Task: estimate the r2SCAN+rVV10 result for monoclinic SrAs3 (space group C2/m).
Answer: mass density 5.19 g/cc, decomposition energy (negative if stable) -60 meV/atom, cohesive energy of the solid 3.53 eV per atom and density of states at the Fermi level 0.06 per eV per atom

Task: estimate the r2SCAN result for NbN (space group P-62m).
Answer: r2SCAN electron-phonon resistivity at 300 K in the lowest-resistivity direction 13.70 micro-ohm cm, maximum-to-minimum directional resistivity ratio from the r²SCAN functional 1.12, r2SCAN electron-phonon resistivity at 77 K in the Ziman approximation 0.94 micro-ohm cm, r2SCAN phonon-limited TCR at 300 K 0.46 % per K, r2SCAN Drude scattering time τ at 300 K 37.0 fs and Drude plasma frequency calculated with r2SCAN 3.05 eV
In the lab, NbN (Fm-3m) shows a plasma energy of 8.89 eV (film, Drude-Lorentz fit to a published dielectric function).

Q: What does r2SCAN+rVV10 give for monoclinic LaBiOS2?
A: The cell volume per atom is 23 Å^3/atom.

Q: What does r2SCAN give for rhombohedral Ag2TaVO6 (space group R3)?
A: The mass density is 7.81 g/cc, the decomposition energy (negative if stable) is 96 meV/atom and the cohesive energy of the solid is 5.50 eV per atom.

Q: What does LDA give for rhombohedral NaLiMg2Cl6 (space group R3) (compare: mixture)?
A: The DFT-LDA atomic volume is 19.77 Å^3/atom and the LDA-calculated formation enthalpy ΔHf at 0 K is -2.031 eV per atom.

Task: estimate the HSE06 result for orthorhombic K2TiS3 (space group Cmcm).
Answer: computed minimum direct band gap 2.10 eV

Task: estimate the r2SCAN result for orthorhombic MgIr4Al3 (space group Cmmm).
Answer: bulk resistivity at room temperature 2 micro-ohm cm

Task: estimate the r2SCAN+rVV10 result for orthorhombic TlGaS3 (space group Cmc2_1).
Answer: largest principal effective mass of holes 2.29 m_0, energy separation to the next band at the valence band maximum 0.47 eV, smallest vertical gap to the next band up among states near the conduction band edge 1.09 eV, closest approach in energy of the top valence band to the next lower band around the VBM 0.04 eV, energy separation between the CBM and the opposite-spin conduction band edge 0.00 eV and splitting between the spin-up and spin-down valence band maxima 0.00 eV